Benchmark for NdOCl (P4/nmm)

Lattice constant a
- calculated, DFT-PBEsol: 3.957 Å
- expt.: 4.018 Å (diffraction)
- expt.: 4.03 Å (PbFCl type)
- expt.: 4.024 Å (295 K, powder X-ray diffraction)

Volume
- calculated, PET-OMat-S (machine-learned potential): 18.86 Å³/atom
- calculated, DFT-PBEsol: 17.49 Å³/atom
- calculated, DFT-r2SCAN: 18.62 Å³/atom
- calculated, DFT-HSE06: 18.61 Å³/atom
- calculated, r2SCAN+rVV10: 18.34 Å³/atom
- calculated, DFT (LDA): 17.48 Å³/atom
- calculated, r2SCAN0: 18.46 Å³/atom
- calculated, DFT-PBE: 18.96 Å³/atom
- calculated, MACE-MPA-0 (machine-learned potential): 18.78 Å³/atom
- calculated, PBE0: 18.6 Å³/atom
- expt.: 18.25 Å³/atom (diffraction)

Lattice constant c
- calculated, DFT-PBEsol: 6.701 Å
- expt.: 6.782 Å (PbFCl type)

Formation energy
- calculated, DFT-HSE06: -3.209 eV/atom
- calculated, DFT-r2SCAN: -3.39 eV/atom
- calculated, DFT-PBE: -3.03 eV/atom
- calculated, DFT (LDA): -3.353 eV/atom
- calculated, r2SCAN+rVV10: -3.471 eV/atom
- calculated, PBE0: -3.24 eV/atom
- calculated, r2SCAN0: -3.485 eV/atom
- expt.: -1000 kJ/mol, or -3.456 eV/atom (formation enthalpy, powder, average of published experimental values)
- expt.: -980 kJ/mol, or -3.4 eV/atom (formation enthalpy, powder, 298 K)
- expt.: -1010 kJ/mol, or -3.489 eV/atom (formation enthalpy, powder, 298 K, oxide melt drop solution calorimetry)